crystal & space group & case & method & remark & magnetic moment [μB/atom] & observed \\
\hline
NaMoGa$_{2}$F$_{6}$ & Fm$\bar{3}$m & - & DFT-r2SCAN & - & 0.30 & - \\
WPt$_{2}$Ni & P4/mmm & - & DFT-HSE06 & - & 0.51 & - \\
Mn$_{2}$CoAl & F$\bar{4}$3m & shear strain of +1.5% between the [110] and [001] directions & DFT-PBEsol & doubtful & 0.50 & Mn2CoAl (F-43m): net moment 0.482 μB/atom (on a polycrystal) \\
MoCu$_{3}$ & Pm$\bar{3}$m & at the lattice parameters of MoZn$_{3}$ & DFT-PBEsol & - & 0.40 & - \\
Co2B & I4/mcm & - & DFT (LDA) & - & 0.57 & saturation moment per atom 0.507 μB (printed per 3d atom) \\
Fe$_{2}$Co & I4/mmm & at a pressure of 8 GPa & DFT-PBEsol & - & 2.27 & - \\
MoCo3 & P63/mmc & on the lattice of MoRh3 & OFR2 & - & 0.51 & - \\
CrGe & P213 & +1.5% biaxial strain in the (001) plane & rev-vdW-DF2+SOC & - & 0.51 & - \\
DyPtSi$_{3}$ & I4mm & - & HSE12s & - & 1.01 & - \\
TiFeNiAl & F$\bar{4}$3m & (001) biaxial strain, ε = +4.5% & LAK & - & 0.25 & - \\
Cu$_{2}$MoBr$_{6}$ & R$\bar{3}$ & (0001) biaxial strain, ε = -1.2% & optB86b-vdW & - & 0.22 & - \\
iron cyanamide & R$\bar{3}$m & at the lattice parameters of MnCN$_{2}$ & DFT-PBEsol & - & 0.00 & - \\